DFT results

With r2SCAN+rVV10, we obtain for the (110) surface plane of Na3Mg2F7 [I4/mmm] (remark: perhaps lowered by a distortion) an E_surf of 0.66 J m⁻².

Calculations on BaCuScS3 [Cmcm] with HSE06 yield an enthalpy of formation of -1.84 eV/atom.

With r2SCAN, we obtain for Ho2MoC2 [P42/mnm] a density of 9.38 g/cm^3, a decomposition energy ΔEd (compound minus competing phases) of 1 meV atom⁻¹ and a N(EF) of 0.37 per eV per atom.

With r2SCAN+U, we obtain for Ca3Mg2Fe(CO3)6 [P-1] a volume per atom of 10.8 Å^3/atom.

With r2SCANh, we obtain for Mg15MnS16 [Im-3m] a volume per atom of 17.6 Å^3/atom.

With r2SCAN+U, we obtain for the (10-14) surface plane of CaScTi(PO4)3 [R3c] an E_surf of 0.73 J m⁻².

Calculations on Na3Mg4Sn4 [Immm] with r2SCAN+rVV10 yield a net magnetization of 0.00 μB/atom.

With r2SCAN, we obtain for B1 CeN a volume per atom of 16.4 Å^3/atom. As measured, it has a volume of 15.73 Å³/atom (diffraction).

Calculations on Ta2Se [P4/nmm] with r2SCAN yield a K0 of 65 GPa.

Calculations on rocksalt SnSe with r2SCAN+rVV10 yield a K0 of 56 GPa. Measurements on SnSe (Pnma) find a bulk modulus of 31 GPa (isothermal).

With r2SCAN, we obtain for YAlTeO6 [P-31c] an enthalpy of formation of -2.60 eV/atom.

With r2SCAN, we obtain for pyrochlore Y2Ge2O7 [Fd-3m] an ε(0) of 16.7.

Calculations on Ba3GeO5 [I4/mcm] with r2SCANh yield a volume per atom of 17.2 Å^3/atom.

With r2SCAN, we obtain for ZnMnSn2O6 [R3] a maximum on-site magnetic moment of 4.15 μB, a μ0M of 0.00 T and an energy of the lowest non-ferromagnetic order relative to the ferromagnetic state of -2 meV per magnetic atom.

With r2SCAN+rVV10, we obtain for Co2SnAs [P21/c] an elastic shear modulus of 83 GPa and a Young's modulus of 209 GPa.

With r2SCAN, we obtain for SrSCl [Cmce] a K0 of 43 GPa.

With r2SCAN, we obtain for Mn5Co6Si [Immm] a maximum on-site magnetic moment of 3.08 μB, a μ0M of 1.81 T, a magnitude of the spin polarization at the Fermi level of 100 % and an energy of the lowest non-ferromagnetic order relative to the ferromagnetic state of 60 meV per magnetic atom.

With PBEsol, we obtain for hexagonal Pd2Ge an elastic shear modulus of 44 GPa and a Young's modulus of 121 GPa.

With HSE06, we obtain for CeGeO4 [I41/a] an enthalpy of formation of -2.56 eV/atom.

With r2SCAN, we obtain for the (010) surface plane of Ti5TaC5 [C2/m] an E_surf of 1.78 J m⁻².

Calculations on Cs8Hg7MnH8F48 [Cm] with r2SCAN yield a K0 of 17 GPa.

With r2SCAN+rVV10, we obtain for the (100) surface of Cu2GeTe2Se [Imm2] an E_surf of 0.51 J m⁻².

With r2SCAN+rVV10, we obtain for KBaPS4 [Pnma] a calculated band gap Eg of 2.56 eV.

With r2SCAN+rVV10, we obtain for monoclinic RbTaO3 [C2/m] a single-particle level of the hole polaron measured from the VBM of 2.05 eV, an energy gain upon hole self-trapping of 0.81 eV and an O-site self-trapped hole (STH) level above the valence band edge of 2.05 eV.